Calculated properties

[v2-sregTM] HfCoGe (#62) (remark: doubtful: the average over energy may be far from the value at the Fermi level itself, and can even change the other way): DOS near E_F (about ±0.4 eV) = 0.681 states/eV per atom
[rMGGAC] MgAg2Zn (P4/mmm), on the lattice of MgAg2Sn (remark: doubtful): average Fermi velocity = 11.82 10⁵ m/s
[SevenNet-0 (machine-learned potential)] YGaSn (P6/mmm) (remark: doubtful: it relaxed to a cell whose proportions differ from the given one's by over 8%): elastic tensor component C11 = 81.36 GPa, elastic tensor component C12 = 81.28 GPa, elastic tensor component C13 = 31.42 GPa, elastic tensor component C33 = 52.66 GPa, elastic tensor component C44 = 15.12 GPa
[GGA-PBEsol] SrTa4O11 (#182), +2% strain along the [1-100] axis, no transverse cell relaxation: E_strain = 2.485 meV/atom, σ (uniaxial, tension positive) = 3.542 GPa
[GGA-PBEsol] BaYSe2F (P4/mmm): calculated VBM–CBM gap = 1.4 eV
[r2SCAN+D3(BJ)] C4H11NO2S (#31): conduction-band effective mass = 0.99 m_0
[evGW0@r2SCAN] C15H10O2 (#2), pressurized to 1 GPa: calculated smallest valence-to-conduction band gap at the same k-point = 3.574 eV
[r2SCAN meta-GGA] Mg2AuAlTe4 (#121): m_h* (harmonic average over directions) = 0.439 m_0, arithmetic mean of the Voigt and Reuss shear moduli = 16.23 GPa, Hill-averaged Young's modulus = 43.50 GPa, elastic tensor component C11 = 58.90 GPa, elastic tensor component C12 = 39.06 GPa
[GGA-PBEsol] Sc2In2AlN5 (#160), R3m ordering, 12% unlike pairs: conduction-band effective mass = 0.60 m_0
[HSE06 hybrid DFT] In2Al4PSb5 (#8): calculated smallest valence-to-conduction band gap at the same k-point = 1.028 eV
[MACE-MPA-0 (machine-learned potential)] hexagonal GdPdAl: E_f = -0.9 eV per atom
[PET-MAD-S 1.6 (machine-learned potential)] Ba2Pd3O5 (#65), pressurized to 15 GPa: average volume per atom = 14 Å³/atom
[SCAN] Ti2Co (I4/mcm) (remark: doubtful: it includes the strain energy of another functional's geometry): E_f = -0.3 eV per atom
[HSE06 hybrid DFT] TiMn2Te6 (#12), under +4.5% shear between [010] and [001]: largest atomic spin magnetic moment = 3.820 μB
[PET-OMat-S (machine-learned potential)] Co2ZrSi2 (I4/mmm): arithmetic mean of the Voigt and Reuss shear moduli = 98.82 GPa, Hill-averaged Young's modulus = 249.3 GPa, elastic tensor component C11 = 285.7 GPa, elastic tensor component C12 = 126.0 GPa, elastic tensor component C13 = 111.6 GPa, elastic tensor component C33 = 297.0 GPa
[GFN1-xTB (tight binding)] Ti9O17 (#2), ε_biax = -1% in the (010) plane: average volume per atom = 9 Å³/atom; vs observed: unstrained Ti9O17 (P-1): volume 10.45 Å³/atom (diffraction)
[HSE06 hybrid DFT] Ba3Mg2Cu2As4 (#164), +1% uniaxial strain parallel to [11-20]: average volume per atom = 26 Å³/atom
[BEEF-vdW] CdGa2 (#139): E_f = 0.0 eV per atom
[GGA-PBEsol] Cs2Li4MoO6 (P-3m1): lowest optical phonon frequency at Γ (imaginary shown as negative) = -121.3 cm-1
[MACE-MPA-0 (machine-learned potential)] Ca4BiSe2Cl (I4/mmm): arithmetic mean of the Voigt and Reuss shear moduli = 25.18 GPa, Hill-averaged Young's modulus = 62.24 GPa, elastic tensor component C11 = 93.25 GPa, elastic tensor component C12 = 17.81 GPa, elastic tensor component C13 = 16.23 GPa, elastic tensor component C33 = 69.82 GPa
[HSEsol] Co3N (P6322): largest atomic spin magnetic moment = 1.466 μB
[HSE06+D3] C2H6Cl2STe (#4), with the lattice vectors of C2H6Cl2SSe: calculated VBM–CBM gap = 3.4 eV
[BLYP] Ba2GeS3 (#15): calculated VBM–CBM gap = 2.3 eV
[TASK] ErTeBr (Pmmn), on the lattice of ErSeBr: DOS near E_F (about ±0.2 eV) = 1.343 states/eV per atom, spin polarization around the Fermi energy = -92.49 %, largest atomic spin magnetic moment = 2.711 μB
[DFT-LDA] Zr5SSe8Te (#156): DOS near E_F (about ±0.4 eV) = 0.199 states/eV per atom
[SCAN+rVV10] WZ indium monoarsenide, +1.6% biaxial (10-10) strain at constant perpendicular cell length: E_strain = 4.403 meV/atom, average in-plane normal stress (+ tensile, − compressive) = 2.021 GPa
[HSE06 hybrid DFT] Ag5PO4F2 (#38), -1.5% uniaxial strain parallel to [100]: calculated VBM–CBM gap = 1.6 eV
[SG4] TaPt2S3Se3 (#8) (remark: doubtful: it includes the strain energy of another functional's geometry): E_f = -0.5 eV per atom
[r2SCAN meta-GGA] BaCF (#12): E_f = -2.2 eV per atom
[LDA+SOC] Fe2In (#164), with the lattice vectors of Fe2Al: net magnetization = 1.4 μB/atom
[r2SCAN meta-GGA] SrTlO6Br (#149), with the lattice vectors of SrTlO6I (remark: doubtful: two programs disagree under PBEsol): m_h* (harmonic average over directions) = 5.969 m_0
[HSE06 hybrid DFT] HfPd3 (#221): E_f = -1.0 eV per atom; vs observed: HfPd3 (P63/mmc): formation enthalpy -354 kJ/mol, or -0.917 eV per atom